First-principles data

wurtzite LiBr (space group P63mc) by PET-OMAD-S+D3(BJ) (machine-learned potential) -> mean atomic volume 23.2 Å³ per atom; vs measured: LiBr (Fm-3m): volume 20.81 Å³/atom (diffraction)
6H-ZnS (space group P63mc) by DFT-LDA -> mean atomic volume 18.7 Å³ per atom; vs measured: ZnS (4-layer polytype, P63mc): volume 19.81 Å³/atom (diffraction)